DFT results

- iron cobalt boride (Fe$_3$CoB$_4$) [Pc]: PET-OMat-S (machine-learned potential) cell volume per atom 8 Å3/atom
- zinc telluride (ZnTe) [P6$_4$22]: AM05 cell volume per atom 25 Å3/atom [experimental value: ZnTe (F-43m): volume = 28.22 Å³/atom (diffraction)]
- rhombohedral LaNiO$_3$: DFT (PBEsol) cell volume per atom 11 Å3/atom [experimental value: volume = 11.25 Å³/atom (diffraction)]
- Li2In3Sn2Pb [Pmmm], +0.75% biaxial strain in the (001) plane: DFT (PBE) cell volume per atom 25 Å3/atom
- tungsten molybdenum silicide (WMo$_2$Si$_6$) [C222], -1.6% uniaxial deformation along [001]: PET-OMAD-S+D3(BJ) (machine-learned potential) cell volume per atom 13 Å3/atom
- W4MnFeB4 [P4/m]: DFT (PBE) cell volume per atom 11 Å3/atom
- lutetium yttrium nitride (LuYN$_2$) [P$\bar{6}$m2], P = 5 GPa: DFT (PBEsol) cell volume per atom 16 Å3/atom
- Mg2ZrSiO6 [R3]: SevenNet-0+D3(BJ) (machine-learned potential) cell volume per atom 10 Å3/atom
- Ba3Zr2SnO9 [Cmmm], at 10 GPa: DFT (PBE) cell volume per atom 14 Å3/atom
- platinum nickel silicide (PtNi$_4$Si$_5$) [P4/mmm]: DFT (PBEsol) cell volume per atom 12 Å3/atom
- BaHfAu4Al4 [P4mm]: PET-OMat-S (machine-learned potential) cell volume per atom 21 Å3/atom
- ordered InTe$_{0.5}$S$_{0.5}$ [Fmmm], P = 1 GPa: PET-MAD-S 1.6 (machine-learned potential) cell volume per atom 29 Å3/atom